* Li₂MgSiTe₄ [#82]: DFT (r2SCAN) net moment 0.00 μB/atom
* BaHgSn [#194]: DFT (r2SCAN) volume 34.2 Å³/atom; vs experiment: volume = 33.17 Å³/atom (diffraction)
* Li3Ag4In [Im-3m]: DFT (r2SCAN) energy of formation -0.18 eV/atom
* AlMoO₆Sc [#150]: r²SCAN+U density 4.61 g/cm³, energy above competing phases 74 meV/atom
* LiClO₄ (lithium perchlorate) [#33]: DFT (r2SCAN) net moment 0.00 μB/atom
* Ga₂Sc [#74]: a learned potential, at 300 K with vibrations, on a structure that the potential relaxed and DFT didn't volume at 300 K with vibrations by a learned potential 18.01 Å³ per atom; vs experiment: volume = 18.06 Å³/atom (diffraction)
* MoNbS₄ [#187]: vdW-DF3-opt2 calculated band gap 0.00 eV
* Na3Au3Bi2 [P-3m1]: DFT (r2SCAN) calculated band gap 0.00 eV
* HfK₄O₆Ti [#8]: r²SCANh calculated least direct gap 5.17 eV, calculated band gap with spin-orbit coupling 5.16 eV, density 3.97 g/cm³
* O₃PaTl [#221]: DD-r²SCANH with spin-orbit coupling calculated band gap 4.29 eV
* Zr3VBe3Si3 [Amm2]: DFT (r2SCAN) energy of formation -0.63 eV/atom
* IrTeY [#216]: DFT (r2SCAN) energy of formation -1.01 eV/atom
* F₄O₅Tc₂ [#2]: r²SCAN+rVV10 with independent particles and HSE06's gap, where absorption reaches 1 per μm (remark: by direct transitions alone, 0.10 eV above the indirect gap) photon energy at which absorption reaches 1 per μm 3.49 eV
* TlNbO4 [P2/c]: DFT (r2SCAN) electronic permittivity 5.85, lowest optical vibration 84 cm⁻¹, highest vibration at Γ, with the longitudinal shift 792 cm⁻¹
* Cu₂PSiTi₂ [#26]: DFT (r2SCAN) net moment 0.00 μB/atom
* AlLi₂Zn [#216]: isotropic Eliashberg theory in r²SCAN superconducting temperature by isotropic Eliashberg theory in r2SCAN 0.0 K
* Ba₂NbO₆Tl [#87]: DFT (r2SCAN) density 7.42 g/cm³, energy above competing phases -28 meV/atom, cohesive energy 5.57 eV/atom
* RhNbO4 [I41md]: DD-r²SCANH with spin-orbit coupling calculated band gap 2.28 eV
* Ca₂Ga₂Sb [#166]: DFT (r2SCAN) density 4.39 g/cm³, energy above competing phases 85 meV/atom, cohesive energy 3.23 eV/atom, states at Fermi level 0.35 per eV per atom
* Ge₂MgSe₂ [#164]: r²SCAN+rVV10 with independent particles and r²SCAN+rVV10's gap, where absorption reaches 1 per μm photon energy at which absorption reaches 1 per μm 0.23 eV
* Ta2WRu [Fm-3m]: phonons alone in PBEsol, at 300 K, with spin-orbit coupling phonon-limited resistivity at 300 K, with spin-orbit coupling 10.66 μΩ cm, mean free path of electrons at 300 K, with spin-orbit coupling 27.8 nm
* Al₂N₄Re [#227]: DFT (r2SCAN) energy of formation -0.72 eV/atom
* Cu₃ScSe₃ [#148]: hybrid DFT (HSE06) calculated least direct gap 1.91 eV, density 5.95 g/cm³, energy above competing phases -10 meV/atom; vs experiment: Cu3ScSe3 (trigonal, P-3): density = 6.5 g/cm³ (X-ray)
* InKTe₂ [#140]: hybrid DFT (HSE06) calculated least direct gap 2.02 eV